Simulation summary

* intermetallic Sr$_{8}$Al$_{7}$ (P2$_{1}$3, no. 198): r²SCAN volume per atom 34.6 Å3/atom
* cubic perovskite strontium cobaltate (Pm$\bar{3}$m, no. 221): r²SCAN volume per atom 11.0 Å3/atom [experiment: volume 11.23 Å³/atom (diffraction)]